Simulation summary

compound & space group & case & theory & volume [Å3/atom] & expt. \\
\hline
rhombohedral tungsten(IV) sulfide & - & - & PBE+D3(BJ) & 17 & volume = 17.74 Å³/atom (diffraction) \\
In2 S1 Se1 & R3m, no. 160 & at a pressure of 4 GPa & PBE+D3(BJ) & 25 & - \\